DFT results

Formula	Symmetry	System	Theory	Remark	Result	measured
HfZrTa4Nb6N12	Cm	-	rev-vdW-DF2	doubtful: it includes the strain energy of another functional's geometry	ΔH_mix relative to HfTa2Nb3N6 (Pm) and ZrTa2Nb3N6 (Pm) -0.515 meV per atom	-
NbW2MoSe8	P-6m2	-	r²SCAN+D3(BJ)	-	lattice parameter a 3.338 angstrom; c-axis lattice parameter 25.94 angstrom	-
ordered Sn0.2Si0.8C	I-4m2	neutral Si antisite on the C site (site 2 of 3), relative to the pure elements, supercell of 50 atoms	DFT-PBE	doubtful: it includes the strain energy of another functional's geometry	defect formation enthalpy ΔH_f 3.48 eV	-
Sr2PdO3	Immm	(001) face, film thickness 12.7 Å	DFT-PBE	-	VBM depth below vacuum 2.78 eV	-
Ta2CN	P3m1	(11-20) surface, 9.7 Å film	DFT-PBEsol	-	nearest-neighbor distance averaged over all atoms 2.019 angstrom; film thickness (nucleus to nucleus) 8.211 angstrom; shortest nearest-neighbor distance 1.970 angstrom	-
Ga4AlAs4Sb	P1	neutral Sb antisite on the Ga site (site 1 of 4), 30-atom supercell	DFT-PBEsol	-	calculated electronic gap between occupied and empty levels 0.153 eV	-
ordered GaP0.25As0.75	R3m	Ge-on-Ga substitution (site 4 of 4), -0.5% biaxial strain in the (0001) plane (cubic {111}), 1 in 16 substituted	DFT (r2SCAN)	doubtful: it includes the strain energy of another functional's geometry	ΔE_sub 1.65 eV	-
TiSi	Cmmm	neutral H interstitial, 32-atom cell	DFT-PBEsol	-	greatest distance moved by any host atom 0.304 angstrom	-
Mg14ZnAl	Amm2	neutral vacancy on the Mg sublattice (site 3 of 7), relative to the pure elements, supercell of 32 atoms	DFT-PBE	doubtful	defect formation enthalpy ΔH_f 0.70 eV	-
delafossite PdCoO2	R-3m	(10-10) surface, 6.6 Å film	DFT (r2SCAN)	-	work function φ 5.01 eV	PdCoO2 (R-3m): work function = 7.8 eV (single crystal, (0001) face, scanning tunnelling microscopy)
C49 hafnium disilicide	-	(110) face, film thickness 14.3 Å	DFT (r2SCAN)	doubtful: it includes the strain energy of another functional's geometry	surface energy per unit area 1.92 J/m2	-
SnGeO4	Pnc2	neutral O vacancy (next to 2 Ge and 1 Sn), 24-atom cell, from the pure elements	DFT-PBEsol	-	defect formation enthalpy ΔH_f 4.13 eV	-
gallium monophosphide	R-3m	(11-20) face, film thickness 5.8 Å	DFT-PBE	-	electron affinity (EA) 4.78 eV	GaP (F-43m): electron affinity = 3.7 eV
ordered Zr0.5Ti0.5H	Pm	-	vdW-DF-cx	-	enthalpy of formation -0.45 eV/atom	-
La2NiSnO6	P2_1/c	-	CHGNet 0.3.0 (machine-learned potential)	-	average volume per atom 13.3 Å^3/atom	-
Bi2O2IBr	Pmn2_1	-	SevenNet-0 (machine-learned potential)	-	average volume per atom 25.9 Å^3/atom	-